* Ir3Si5 (space group P21/c): DFT-HSE06 volume per atom 15 Å3/atom
* TiV6Mo3 (space group P21/m): DFT-r2SCAN mass density 7.44 g/cm^3, energy relative to the most stable decomposition products 29 meV/atom, cohesive energy E_c 5.03 eV per atom, electronic DOS g(E_F) 1.03 per eV per atom
* Fe5Ge2B (space group I4/mcm): DFT-r2SCAN (remark: the magnetic order is undecided) maximum on-site magnetic moment 2.40 μB, μ_0M_s 1.43 T, absolute value of the spin polarization at E_F 45 %, energetic preference for ferromagnetism over the lowest-lying alternative ordering 1 meV per magnetic atom
* K3Tb(PO4)2 (space group P-3m1): DFT-HSE06 (remark: 4f levels left out) calculated direct gap E_g^dir 6.79 eV, bandgap calculated with spin–orbit coupling (SOC) 6.69 eV
* Co5O8 (space group F-43m), Va_O[0], O-rich growth conditions: DFT-r2SCAN formation energy E_f 2.5 eV
* Ta2Rh5Ga (space group Pbam): DFT-r2SCAN calculated E_g 0.0 eV
* Ni7Zn6Ge2 (space group Fd-3m): DFT-r2SCAN volume per atom 12 Å3/atom
* Li2Co3B2 (space group Pbam): DFT-r2SCAN B_0 155 GPa
* KAgCO3 (space group Ibca): r²SCAN+rVV10 (remark: no self-trapped carrier was found) E_ST(h⁺) 0.00 eV
* Ba2Zn (space group I4/mmm): vdW-DF3-opt2 total magnetic moment per atom 0.0 μB per atom
* Hf3Ru4In (space group R-3m): DFT-r2SCAN volume per atom 17 Å3/atom
* Y2IrGa3 (space group Pmc21), (010) facet: r²SCAN+rVV10 work function 3.4 eV
* Al4GeSb2Se (space group I-42m): DFT-HSE06 calculated E_g 1.4 eV
* Gd2Ru3Al (space group R-3m): DFT-r2SCAN shear modulus G 42 GPa, Young modulus 114 GPa
* Li6ZnGa2 (space group R-3m): DFT-r2SCAN formation enthalpy -0.2 eV per atom
* Ca2SiS4 (space group Pnma), (210) facet: DFT-r2SCAN surface energy 0.7 J/m2
* Sr2FeTaO6 (space group P21/c): r²SCAN+U volume per atom 13 Å3/atom; vs observed: volume 12.57 Å³/atom (diffraction)
* V2Mo2O11 (space group R-3m): DFT-r2SCAN shear modulus G 29 GPa, Young modulus 76 GPa
* PbAuO2 (space group P-1): vdW-DF-cx total magnetic moment per atom 0.0 μB per atom
* Ti35W (space group P-6m2): DFT-r2SCAN formation enthalpy 0.0 eV per atom
* KMn2N2 (space group I4/mmm): DFT-r2SCAN volume per atom 15 Å3/atom
* SrCaN (space group R3m): DFT-r2SCAN volume per atom 27 Å3/atom
* FeB12S11O54 (space group P1): r²SCAN+rVV10 B_0 41 GPa
* LiTi2N3 (space group Immm): DFT-r2SCAN mass density 4.31 g/cm^3, energy relative to the most stable decomposition products -18 meV/atom, cohesive energy E_c 5.83 eV per atom